First-principles data

[TASK] Pt₃Pd intermetallic (P6₃/mmc), (101̄0)-oriented surface, slab thickness = 9.4 Å: electron work function = 5.14 eV
[DFT (LDA)] AgCuNiSn intermetallic (P2₁/m), (010)-oriented surface, slab thickness = 4.3 Å: electron work function = 4.54 eV
[hybrid DFT (HSE06)] Ni₂ScB₂C, (100) thin film, with a thickness of about 8 Å, orientation given in the ordered crystal's own axes: electron work function = 4.24 eV
[r²SCAN+D3(BJ)-ATM] MgY2Au (P4/mmm), (110) surface, 10.4 Å film: electron work function = 3.61 eV
[vdW-DF2] yttrium cobalt telluride Y₃CoTe (P2₁/m), (110)-oriented surface, slab thickness = 13.8 Å: electron work function = 3.58 eV
[hybrid DFT (HSE06)] Fe₃PtNi₂ intermetallic (P4/mmm), (110)-oriented surface, slab thickness = 3.6 Å: electron work function = 4.44 eV
[hybrid DFT (HSE06)] Ga (Cmcm), (010) surface, 12.0 Å film: electron work function = 4.42 eV [measured: Ga (Cmce): work function 4.2 eV]
[PBEsol+D3] Ag₂TeI₆, Bi(Te) center in a sheet, site fraction 1/4: electron work function = 5.68 eV